Simulation summary

WMoS2Se2 in P3m1, no. 156, (0001) in-plane biaxial strain of +2%
functional: PET-OMat-S+D3(BJ) (machine-learned potential)
lowest optical phonon at the zone centre (negative if imaginary): 15.59 cm⁻¹

ScAlSiO in R-3m, no. 166
functional: r2SCAN meta-GGA
density of states within about 0.2 eV of the Fermi level: 0.109 states/eV per atom

Pb2SiC2 in R3m
functional: r2SCAN meta-GGA
remark: doubtful: it includes the strain energy of another functional's geometry
formation energy: 1.38 eV/atom

GeSi3 in P3m1, -0.8% uniaxial strain along [0001]
functional: DFT (PBEsol)
remark: without LO-TO splitting
highest zone-center phonon frequency: 491 cm-1
observed: Si0.75Ge0.25 (diamond-type random alloy, Fd-3m): highest zone-centre phonon 502 cm⁻¹ (film, 300 K, Raman scattering)

diamond cubic Si in Fd-3m
functional: MACE-MPA-0 (machine-learned potential)
remark: without LO-TO splitting
highest zone-center phonon frequency: 424 cm-1
observed: highest zone-centre phonon 520.2 cm⁻¹ (diamond, single crystal, 298 K, Raman scattering)

YAl3Sb4 in Pmm2, no. 25
functional: PET-MAD-S 1.6 (machine-learned potential)
formation energy: -0.19 eV/atom

MnAu2 in I4/mmm, no. 139
functional: DFT (PBE)
density of states within about 0.2 eV of the Fermi level: 0.332 states/eV per atom
mean Fermi velocity: 7.898 10⁵ m/s
spin polarisation near the Fermi level: -5.46 %
largest spin moment on one atom: 3.916 μB
observed: ordered moment 3 μB (CaC2 type, for Mn)

AlBN2 in R3m, no. 160, (0001) in-plane biaxial strain of -1%
functional: PET-OMat-S (machine-learned potential)
energy relative to the unstrained cell: 3.145 meV/atom
mean in-plane stress, positive in tension: -6.037 GPa

CdZnS2 in P-4m2, -3% uniaxial strain along [100]
functional: DFT (PBE)
lowest optical phonon at the zone centre (negative if imaginary): 60.86 cm⁻¹

Nb2O5 in P2/m
functional: DFT (PBE)
remark: doubtful: it includes the strain energy of another functional's geometry
energy relative to the I4/mmm structure: -80.83 meV/atom

LuTaO4 in P-4m2, no. 115
functional: DFT (PBE)
volume: 11.4 Å³/atom
observed: LuTaO4 (P2/c): volume 11.92 Å³/atom (diffraction)

La2ScTi in Pmm2, no. 25
functional: PBE+rVV10L
density of states within about 0.2 eV of the Fermi level: 1.518 states/eV per atom
mean Fermi velocity: 1.698 10⁵ m/s

HfZr2S6 in P-3m1, no. 164, (10-10) in-plane biaxial strain of -1.2%
functional: DFT-LDA
energy relative to the unstrained cell: 3.156 meV/atom
mean in-plane stress, positive in tension: -2.279 GPa

CsKHCl in P4mm, no. 99
functional: SevenNet-l3i5 (machine-learned potential)
bulk modulus: 16 GPa

otavite (CdCO3) in R-3c, no. 167
functional: DFT (PBE)
lattice constant a: 5.013 Å
lattice constant c: 16.63 Å
density: 4.746 g/cm³
mean distance to the nearest neighbour: 1.507 Å
observed: a = 4.92, c = 16.296 Å (X-ray powder diffraction), density 5.0265 g/cm³ (calcite type (otavite), 299 K, X-ray diffraction)

SnGe2 in Pnnm, no. 58
functional: PET-OMAD-S (machine-learned potential)
remark: doubtful: it relaxed to a cell whose proportions differ from the given one's by over 8%; without LO-TO splitting
highest zone-center phonon frequency: 212 cm-1

PbSnO3 in P4mm, no. 99
functional: DFT-LDA
hole mass (harmonic mean over directions): 0.877 m_e

Fe3Co3S8 in R-3m, no. 166, +3% biaxial (0001) strain at constant perpendicular cell length
functional: DFT-LDA
net magnetic moment: 0.28 μB/atom

GeInSbSe4, 2D form
functional: DFT (PBEsol)
electron affinity: 4.98 eV

Au5Sb in R32, no. 155, (0001) in-plane biaxial strain of +1.6%
functional: DFT (PBEsol)
mean in-plane stress, positive in tension: 1.326 GPa

CrCoCuPb in F-43m, no. 216
functional: DFT (PBEsol)
volume: 14.4 Å³/atom

Sn2Si3C4Ge in R3m, +1% biaxial strain in the (0001) plane, other dimensions held
functional: r2SCAN meta-GGA
density of states within about 0.2 eV of the Fermi level: 0.082 states/eV per atom

HgSiSb2 in R3m, no. 160, in the PbSiSb2 lattice
functional: optB88-vdW
calculated band gap: 0.00 eV

W3ReS2Se6 in Pm
functional: DFT-LDA
remark: doubtful: it includes the strain energy of another functional's geometry
formation energy: -0.58 eV/atom